Q: What does GFN1-xTB (tight binding) give for MoSe2 [Cm]?
A: The computed VBM–CBM gap is 1.00 eV.
As measured, MoSe2 (2H, P63/mmc) has a band gap of 1.1 eV (indirect, bulk).

Task: estimate the BLYP result for the (010) surface of ZrTiSi2 [Pmc21] (5.1 Å film).
Answer: computed VBM–CBM gap 0.00 eV

Task: estimate the DFT-HSE06 result for a sheet of Ga2SeS.
Answer: computed VBM–CBM gap 2.95 eV

Task: estimate the WC result for the (100) surface of CrTaO4 [Pmn21] (9.1 Å film).
Answer: computed VBM–CBM gap 0.30 eV
Experiment gives bulk CrTaO4 (alloy, P42/mnm) a band gap of 2.82 eV (UV-vis diffuse reflectance).